ordered Mg$_{0.5}$Zn$_{0.5}$O (P3m1, No. 156), +1.5% [0001] uniaxial strain by PBEsol+D3 => volume per atom 11.9 Å³/atom
CInTi$_2$ MAX phase by LDA => volume per atom 14.3 Å³/atom
antifluorite lithium sulphide, (111) plane strained biaxially by +2.4% by AM05 => volume per atom 15.9 Å³/atom [observed: unstrained Li2S (Fm-3m): volume 15.62 Å³/atom (diffraction)]
calcium disilicide (Fm$\bar{3}$m, No. 225) by PBEsol => volume per atom 23.0 Å³/atom [observed: CaSi2 (P-3m1): volume 22.25 Å³/atom (diffraction)]
zinc-blende cadmium telluride (F$\bar{4}$3m, No. 216) by PBE => volume per atom 36.3 Å³/atom [observed: volume 34.01 Å³/atom (diffraction)]
ordered Sc$_{0.5}$Ga$_{0.5}$N (P$\bar{4}$m2, No. 115) by PBEsol => volume per atom 12.8 Å³/atom
zinc-blende cadmium selenide (F$\bar{4}$3m, No. 216), external pressure of 2 GPa by LDA => volume per atom 26.6 Å³/atom [observed: CdSe (P63mc) at ambient pressure: volume 28.05 Å³/atom (diffraction)]
Ti2AlN (P63/mmc), at 15 GPa by PBEsol => volume per atom 11.9 Å³/atom
B1 calcium selenide, external pressure of 1.5 GPa by PBEsol => volume per atom 24.5 Å³/atom
fluorite cadmium(II) fluoride (Fm$\bar{3}$m, No. 225), external pressure of 3 GPa by r2SCAN => volume per atom 12.7 Å³/atom [observed: CdF2 (Fm-3m) at ambient pressure: volume 13.03 Å³/atom (diffraction)]
body-centered cubic lithium metal by rSCAN => volume per atom 21.3 Å³/atom [observed: volume 21.61 Å³/atom (293 K, diffraction)]
CoAsS (P213) by LDA => volume per atom 13.6 Å³/atom [observed: CoAsS (Pca21): volume 14.51 Å³/atom (diffraction)]
hexagonal lanthana (P$\bar{3}$m1, No. 164), external pressure of 6 GPa by vdW-DF-cx => volume per atom 15.4 Å³/atom [observed: La2O3 (Ia-3) at ambient pressure: volume 18.62 Å³/atom (diffraction)]
NaCl-type lithium iodide by CHGNet 0.3.0+D3(BJ) (machine-learned potential) => volume per atom 24.8 Å³/atom [observed: volume 27.00 Å³/atom (diffraction)]
TaWAl$_6$ intermetallic (Cmmm, No. 65) by r2SCAN => volume per atom 15.2 Å³/atom
Al$_2$As$_3$B (I$\bar{4}$m2, No. 119) by PBEsol+D3(BJ) => volume per atom 19.4 Å³/atom
PbFCl-type FIPb by rev-vdW-DF2 => volume per atom 27.5 Å³/atom [observed: volume 26.33 Å³/atom (293 K, diffraction)]
Mo$_2$IrCu intermetallic (P4mm, No. 99) by PBEsol => volume per atom 14.2 Å³/atom
α-tin (Fd$\bar{3}$m, No. 227), external pressure of 2 GPa by LDA => volume per atom 32.9 Å³/atom [observed: Sn (Fd-3m) at ambient pressure: volume 34.19 Å³/atom (diffraction)]
body-centered cubic sodium, external pressure of 2 GPa by PBEsol => volume per atom 30.3 Å³/atom [observed: Na (Im-3m) at ambient pressure: volume 37.98 Å³/atom (78 K, diffraction)]
InGaP2 (P3m1) by PET-OMAD-S (machine-learned potential) => volume per atom 22.8 Å³/atom
cesium bismuth selenide CsBiSe$_2$ (R$\bar{3}$m, No. 166) by LDA => volume per atom 31.9 Å³/atom
ordered In$_{0.5}$Ga$_{0.5}$N (P$\bar{4}$m2, No. 115) by PBEsol => volume per atom 13.3 Å³/atom
CdZnS2 (R3m) by PET-MAD-S 1.6 (machine-learned potential) => volume per atom 22.4 Å³/atom
rock-salt zirconium mononitride by r2SCAN => volume per atom 12.1 Å³/atom [observed: volume 11.99 Å³/atom (diffraction)]
rock-salt PbSe (Fm-3m) by r2SCAN => volume per atom 29.5 Å³/atom [observed: volume 28.71 Å³/atom (diffraction)]
cesium hexafluorogermanate (Fm$\bar{3}$m, No. 225) by LDA => volume per atom 18.0 Å³/atom [observed: volume 20.18 Å³/atom (diffraction)]
RuIr (R-3m) by rSCAN => volume per atom 13.8 Å³/atom
vanadium (Im$\bar{3}$m, No. 229) by PBEsol => volume per atom 13.0 Å³/atom [observed: volume 13.73 Å³/atom (diffraction)]
rock-salt TiC (Fm-3m), at 12 GPa by MS2 => volume per atom 9.7 Å³/atom [observed: TiC (Fm-3m) at ambient pressure: volume 10.13 Å³/atom (diffraction)]
LaNi intermetallic (Cmcm, No. 63) by PBE => volume per atom 23.0 Å³/atom
ordered In$_{0.5}$Al$_{0.5}$P (P$\bar{4}$m2, No. 115) by PET-OMAD-S (machine-learned potential) => volume per atom 22.8 Å³/atom